{"formula": "K2CoPdF6", "sg": "P4/mmm", "case": "element: Pd", "xc": "r2SCAN+U+V (U and V by linear response)", "maximum local magnetic moment (r2SCAN+U+V) [μB]": 2.63}
{"formula": "Cr₂Te₂I", "sg": "Pnma, #62", "xc": "r2SCAN+rVV10", "mass per unit volume [g cm⁻³]": 6.07, "atomisation energy per atom [eV atom⁻¹]": 3.27, "density of states at the Fermi energy [per eV per atom]": 0.30}
{"formula": "As4Se2S3", "sg": "P21/m", "xc": "r2SCAN+D4", "ΔE_f [eV atom⁻¹]": -0.14}
{"formula": "copper nickel manganese oxide CuNi₇Mn₂O₁₀", "sg": "C2/m, #12", "xc": "r2SCAN+U", "ΔE_f [eV atom⁻¹]": -1.32}
{"formula": "lithium niobium oxide Li₃NbO₄", "sg": "P2₁/m, #11", "xc": "r2SCAN", "mass per unit volume [g cm⁻³]": 3.14, "energy above the convex hull of competing phases [meV per atom]": 28, "atomisation energy per atom [eV atom⁻¹]": 5.42}
{"formula": "BiVO4", "sg": "Amm2", "xc": "PBE", "computed smallest direct gap [eV]": 2.72}
{"formula": "iron scandium oxide FeScO₃", "sg": "Pnma, #62", "xc": "r2SCAN+rVV10", "energy above the convex hull of competing phases [meV per atom]": 29}
{"formula": "Ti-Be-Al compound TiBe₄Al", "sg": "F-43m, #216", "xc": "r2SCAN", "computed E_g [eV]": 0.00}
{"formula": "Ni-Pt-Al compound NiPtAl₃", "sg": "C2/m, #12", "xc": "r2SCAN", "V/N [Å³/atom]": 14.8}
{"formula": "Cs₃Na(CN)₂", "sg": "P-3m1, #164", "xc": "r2SCAN", "net spin moment [μB/atom]": 0.00}
{"formula": "cesium platinum fluoride CsPtF₃", "sg": "Pm-3m, #221", "xc": "r2SCAN", "ΔE_f [eV atom⁻¹]": -1.83}
{"formula": "U₂ZrB₄H₂", "sg": "R-3m, #166", "xc": "PBE", "ΔE_f [eV atom⁻¹]": -0.56}
{"formula": "La-Pt compound LaPt₃", "sg": "Pm-3m, #221", "xc": "r2SCAN", "ΔE_f [eV atom⁻¹]": -0.88}
{"formula": "Bi₃O₄I", "sg": "P4/mmm, #123", "xc": "r2SCAN+D4", "V/N [Å³/atom]": 19.1}
{"formula": "cesium chromium oxide CsCr₄O₈", "sg": "I4/m, #87", "xc": "r2SCAN+U", "computed E_g [eV]": 0.00}
{"formula": "LuCuS2", "sg": "P21/c", "xc": "r2SCAN", "V/N [Å³/atom]": 17.8, "experiment": "LuCuS2 (Pnma): volume = 20.06 Å³/atom (diffraction)"}